Formula  Symmetry  System  Method  Volume per atom [Å^3/atom]  experiment
BiLiS2  I4_1/amd  -  r2SCAN+rVV10  21.3  -
Be2La3B4  P-3m1  -  r2SCAN+rVV10  15.4  -
TaHfN3  R-3  -  r²SCAN  12.0  -
GeOsSe  Pmn2_1  -  r²SCAN  17.5  -
Cu2LuDyO4  P2/m  -  optB86b-vdW  15.0  -
Zr5Y3CsN9  P3m1  -  r2SCAN+rVV10  13.9  -
KBa3GeSe3  I-43m  no spin  r²SCAN  36.3  -
Ti7AcBaRb31O32  P1  -  r2SCANh  21.9  -
ordered Sn0.25Ge0.75  I-42d  -  HSE  25.7  -
ThGeO  I4_1/amd  -  r²SCAN  18.5  -
Al10GaZn8KS24  P1  -  HSE  21.8  -
Zn5Ta17  P2/m  -  r²SCAN  17.3  -
Na6O8Se  P2_1/m  spin-paired calculation  r²SCAN  14.2  -
Mn2Co5Ir13  Cm  -  r²SCAN  13.5  -
ZnLi2F4  P4_122  -  r²SCAN  10.2  -
HgBi2O2SeS  Pmm2  -  r²SCAN  20.2  -
Nb8KP4Se8  P-6m2  -  r2SCAN+rVV10  22.6  -
caesium tungstate  C2  -  r2SCAN+rVV10  22.9  -
Li4Mg2Bi2Se  P-3m1  -  r2SCAN+rVV10  23.4  -
ZrUC2  I4_1/amd  -  r²SCAN  14.3  -
Na4Fe5Ge4Si3O24  P1  -  r2SCAN+U  11.4  -
Cd2Ta2O7  Fd-3m  -  r²SCAN  12.8  volume = 12.71 Å³/atom (diffraction)
V4Sc2AgKO14  P2_1  -  HSE  16.6  -
magnesium hafnate  Pnma  -  r²SCAN  11.3  -
Ni4O3  P2/m  -  r²SCAN  9.6  -
Hf6Ge7Se7  Amm2  -  r2SCAN+rVV10  19.3  -
Hf2Rb2O5  C2/m  -  r²SCAN  19.1  -
NiBi2O6  P-31m  -  r2SCAN+U  12.6  -
IrPd2SiTe2  Pnma  -  r²SCAN  19.4  -
YCu2ScO4  R-3m  -  optB86b-vdW  14.1  -
Be8B2Cl5F17  Pmm2  -  r²SCAN  17.0  -
TiMn3N4  I4/mmm  -  r²SCAN  9.4  -